formula & symmetry & system & method & calculated smallest valence-to-conduction band gap at the same k-point [eV] & experiment \\
\hline
tetragonal AgGaSe2 & No. 115 & - & B1WC & 0.843 & AgGaSe2 (I-42d): band gap = 1.8 eV (powder, optical band gap) \\
rhombohedral ordered Sc0.5Ga0.5N & No. 166 & - & r²SCAN+rVV10 & 3.300 & - \\
YAuOSe & P4/nmm & - & WC & 0.305 & - \\
monoclinic PNO & No. 9 & - & DSH & 9.117 & - \\
tetragonal ordered Cd0.25Zn0.75O & No. 115 & - & HSE & 1.824 & Cd0.25Zn0.75O (alloy, P63mc): band gap = 2.46 eV (film, near-band-edge luminescence) \\
Cd5S4Te & I-4m2 & - & SCAN+rVV10 & 0.856 & CdS0.8Te0.2 (alloy, wurtzite, P63mc): optical gap = 2.0 eV (film, direct allowed transition, optical transmission) \\
hexagonal NaO & No. 194 & pressurized to 1.5 GPa & r²SCAN & 2.532 & - \\
trigonal ordered ZnSe0.25Te0.75 & No. 156 & - & evGW@r²SCAN & 2.017 & - \\
InGa3PSb2As & Pmm2 & - & M06-SX & 0.557 & - \\
orthorhombic AuS2I & No. 20 & - & GGA-PBEsol & 0.752 & - \\
N2S3O2 & C2/c & - & SCAN+rVV10 & 1.663 & - \\
In5P2Sb3 & I-4m2 & - & HISS & 0.607 & - \\
cubic Na3SbSe4 & - & - & HSE & 2.089 & - \\
InGaS2 & R3m & - & HSE06+D3(BJ) & 1.976 & - \\
monoclinic InSbF6 & No. 12 & - & DD-RSH-CAM+SOC & 7.099 & - \\
spinel CdIn2O4 & - & +2.4% biaxial strain parallel to (111), zero out-of-plane strain & DFT-LDA & 0.786 & - \\